{"compound": "Lu2W3O12", "space_group": "R3", "method": "r2SCAN", "magnetization M [μB per atom]": 0.00}
{"compound": "Sn3SbAs2", "space_group": "P-3m1", "method": "r²SCAN+rVV10", "formation energy from the elements [eV/atom]": -0.05}
{"compound": "BaAg2SnTe4", "space_group": "I222", "method": "HSE06", "remark": "without spin-orbit coupling", "calculated E_g [eV]": 0.00}
{"compound": "Cd4As2Br3", "space_group": "Pa-3", "method": "r²SCAN+rVV10", "formation energy from the elements [eV/atom]": -0.61}
{"compound": "Li2SrSiTe2Se2", "space_group": "Fmm2", "method": "r²SCAN+rVV10", "magnetization M [μB per atom]": 0.00}
{"compound": "BaZrTeO6", "space_group": "P312", "method": "r2SCAN", "crystal density [g/cm3]": 5.14, "energy relative to the most stable decomposition products [meV/atom]": 14, "energy of cohesion [eV/atom]": 5.54}
{"compound": "Ag2HgSnSe4", "space_group": "I-42m", "lab value": "Ag2HgSnSe4 (Pmn21): volume 27.13 Å³/atom (diffraction)", "method": "r²SCAN+rVV10", "V/N [Å^3/atom]": 27.7}
{"compound": "Cs2GeCl2F2", "space_group": "Fmm2", "method": "r2SCAN", "r2SCAN electronic dielectric constant": 2.72}
{"compound": "BaSe2", "space_group": "C2/c", "method": "a thermal average over PBEsol's bands (fitted to HSE06's)", "remark": "not converged", "electron conductivity mass m*_c from the HSE06 band structure [m_e]": 0.309}
{"compound": "Ba4La2Zn", "space_group": "I4/mmm", "method": "r2SCAN", "magnetization M [μB per atom]": 0.00}
{"compound": "MgMo2N4H2", "space_group": "P-3m1", "method": "r²SCAN+rVV10", "calculated smallest valence-to-conduction band separation at the same k-point [eV]": 2.20}
{"compound": "CaC5", "space_group": "C2/m", "system": "NM calculation", "method": "r2SCAN", "V/N [Å^3/atom]": 10.2}